Computed values

According to HSE06, Mg$_2$Ti$_2$Ir$_2$InAl (space group P-4m2) ((001) plane strained biaxially by +0.5%) has a volume of 16 Å³/atom.

According to MACE-MPA-0 (machine-learned potential), IrTl$_2$PO$_8$ (space group Cmmm) has a volume of 12 Å³/atom.

At the HSE06 level, Na2LaYSe4 (space group P2/m) shows a volume of 27 Å³/atom.

According to PBEsol, Ag$_2$CuAl$_2$ (space group I4/mmm) has a volume of 15 Å³/atom.

According to MACE-MPA-0 (machine-learned potential), Pb5Se5Te (space group C2/m) has a volume of 32 Å³/atom.

According to PBE+U, GdAg$_3$Si$_2$ (space group Imma) has a volume of 19 Å³/atom.

At the r²SCAN+rVV10 level, C$_6$H$_{10}$Cl$_4$N$_4$Sn (space group P-1) shows a volume of 13 Å³/atom.

According to PBEsol, SrAuS2 (space group R-3m) (remark: doubtful: the cell's symmetry or starting geometry may have kept it from a lower structure) has a volume of 32 Å³/atom.

At the r2SCAN level, SrCd5Bi4 (space group P-3m1) shows a volume of 31 Å³/atom.

At the PBEsol level, antifluorite potassium hexachlororhenate (space group Fm-3m) (remark: not the ground state) shows a volume of 26 Å³/atom. Measurements on it find a volume of 26.64 Å³/atom (diffraction).

According to SevenNet-l3i5 (machine-learned potential), InAl$_6$P$_7$ (space group R3m) (-1% uniaxial strain parallel to [11-20]) has a volume of 21 Å³/atom.

According to r²SCAN-L, Mg$_2$RuCu (space group P4/mmm) ((110) plane strained biaxially by +2%) has a volume of 15 Å³/atom.

According to AM05, AgCuAu2Sn2 (space group Immm) (-1% uniaxial strain along [100]) (remark: doubtful: it relaxed to a cell whose proportions differ from the given one's by over 8%) has a volume of 19 Å³/atom.

At the PBEsol level, RbLiCuAs (space group P2$_1$/m) shows a volume of 25 Å³/atom.

According to PBEsol, Zr$_2$PdZn (space group Fm-3m) has a volume of 18 Å³/atom.

At the r2SCAN level, ZrPtGe (space group Pnma) shows a volume of 17 Å³/atom. When ZrPtGe (Pnma) is measured, the volume is 16.91 Å³/atom (295 K, diffraction).